Calculated properties

Cd₃SeTe₂ [Imm2], +2.25% biaxial strain in the (001) plane, other dimensions held / PET-OMat-S+D3(BJ) (machine-learned potential) / strain energy: 8.979 meV atom⁻¹ / average in-plane stress (tensile positive): 1.850 GPa
ordered Ga₀.₂Al₀.₈P [Cm], -1% biaxial strain in the (001) plane / DFT-PBEsol / atomic volume: 20.2 A^3/atom
platinum cobalt nickel boride (PtCoNi₂B₂) [Fmm2] / PET-OMat-S (machine-learned potential) / compression modulus: 256 GPa
molybdenum nickel selenide (Mo₆NiSe₈) [R3̄] / DFT-PBE / N(E) within ~0.4 eV of EF: 0.765 states/eV per atom / spin polarization near EF: -17.39 % / maximum local spin moment: 0.474 μB
C₂N₅Nb₆W [P3m1], +1.5% biaxial strain in the (0001) plane / AM05 / N(E) within ~0.4 eV of EF: 0.305 states/eV per atom
MoSSe, sheet, -1% biaxial strain in its plane / DFT-PBEsol / mean nearest-neighbour distance: 2.429 Å / z_max − z_min of the atomic positions: 3.248 Å / smallest first-neighbour distance of selenium: 2.507 Å / distance from Se to its farthest first-shell neighbor: 2.507 Å
zinc-blende cadmium selenide [F4̄3m] / Stillinger-Weber (force field) / atomic volume: 27.7 A^3/atom [observed: CdSe (P63mc): volume 28.05 Å³/atom (diffraction)]
ordered SnS₁.₂₅Se₀.₇₅, two-dimensional crystal, +2.4% biaxial strain in its plane / PBEsol+D3 (remark: doubtful) / VBM depth below vacuum: 6.38 eV
ordered GeS₀.₅Te₀.₅ [Cm] / DFT (LDA) / smallest first-neighbour distance of germanium: 2.489 Å / distance from Ge to its farthest first-shell neighbor: 3.084 Å
potassium tetrafluoromanganate(II) [I4/mmm] / DFT-PBEsol / atomic volume: 16.2 A^3/atom
PtS2 [P-3m1], -1% biaxial strain in the (0001) plane / PBE+D3(BJ) / strain energy: 2.728 meV atom⁻¹ / average in-plane stress (tensile positive): -2.455 GPa
PdNiSi2 [P21] / DFT-PBEsol / smallest first-neighbour distance of silicon: 2.387 Å / distance from Si to its farthest first-shell neighbor: 3.061 Å
IMgPZn [P3m1] / SevenNet-0 (machine-learned potential) (remark: without LO-TO splitting) / top zone-centre optical mode: 342 cm^-1
sodium lanthanum titanate [I4̄2m], -2.4% biaxial strain in the (001) plane / SevenNet-0 (machine-learned potential) / strain energy: 11.86 meV atom⁻¹ / average in-plane stress (tensile positive): -6.783 GPa
Na2Ba6TaBiO12 [R-3] / MACE-MPA-0+D3(BJ) (machine-learned potential) / VRH shear modulus G: 40.34 GPa / aggregate Young's modulus Y (VRH): 103.9 GPa / C11: 136.5 GPa / C12: 61.66 GPa / C13: 47.87 GPa / C33: 147.2 GPa
molybdenum gallium arsenide (MoGaAs) [I4mm], -1.6% biaxial strain in the (110) plane / DFT-PBEsol / atomic volume: 14.5 A^3/atom
CHf₂N₂Zr [C2], +2.4% biaxial strain in the (001) plane / SevenNet-0 (machine-learned potential) / atomic volume: 12.5 A^3/atom
BaSrHfSnO6 [F-43m] / DFT-PBE / theoretical density: 7.131 g/cm^3 / mean nearest-neighbour distance: 2.249 Å / unit-cell edge length a: 8.319 Å / Sn-site bond length averaged over the 6 nearest neighbours: 2.075 Å
ordered CdTe₀.₂₅S₀.₇₅ [P4̄3m], +0.8% uniaxial strain along [111] / Stillinger-Weber (force field) / minimum optical phonon frequency ω_min at the Γ point (imaginary modes negative): 102.5 cm^-1
tetragonal SRO [I4/mcm] / DFT-PBE / ΔHf: -1.78 eV atom⁻¹
Hf₃N₃P₅Sn₃ [P6̄] / DFT-PBEsol / theoretical density: 5.656 g/cm^3 / mean nearest-neighbour distance: 2.213 Å / unit-cell edge length a: 9.945 Å / c-axis length: 3.731 Å / Hf-site bond length averaged over the 2 nearest neighbours: 2.059 Å
GePbSe₄Zn [I4̄], on the lattice of PbZnSiSe4 / DFT-r2SCAN / mean nearest-neighbour distance: 2.466 Å / Ge-site bond length averaged over the 4 nearest neighbours: 2.370 Å
InSe, sheet, +4% uniaxial strain along a shortest lattice vector, other dimensions held / LDA (VWN) / reciprocal of the direction-averaged inverse hole effective mass: 0.688 m₀
Zn5Ge [R32] / DFT-PBE / theoretical density: 6.455 g/cm^3 / mean nearest-neighbour distance: 2.628 Å / unit-cell edge length a: 4.505 Å / c-axis length: 17.55 Å / Ge-site bond length averaged over the 6 nearest neighbours: 2.674 Å
lanthanum silicide (La₅Si₃) [I4/mcm] / PET-MAD-S 1.6 (machine-learned potential) / atomic volume: 27.4 A^3/atom [observed: volume 28.05 Å³/atom (diffraction)]
YHfC4 [Pmmm], +0.5% biaxial strain in the (001) plane / revPBE / N(E) within ~0.2 eV of EF: 0.203 states/eV per atom
ordered W₀.₇₅Mo₀.₂₅O₃ [P4mm], +2% biaxial strain in the (001) plane / DFT-PBEsol / atomic volume: 14.3 A^3/atom
Ru2NiAl [Fm-3m] / SevenNet-l3i5 (machine-learned potential) / compression modulus: 238 GPa
rock-salt yttrium mononitride / PBE0 / theoretical minimum direct band gap: 2.304 eV [observed: smallest direct gap 1.45 eV (powder, optical absorption edge)]
aluminum antimonide, +3% biaxial strain in the (001) plane, other dimensions held / PW91 (remark: doubtful: the result may have an error that comes from the set-up or the analysis) / effective mass of electrons: 0.06 m₀ [observed: unstrained AlSb (F-43m): electron mass 0.3 m_e (mean value)]
HgZnSSe [R3m] / DFT-PBE / minimum optical phonon frequency ω_min at the Γ point (imaginary modes negative): 34.28 cm^-1
intermetallic YRuBi [F4̄3m] / vdW-DF2 / minimum optical phonon frequency ω_min at the Γ point (imaginary modes negative): 91.91 cm^-1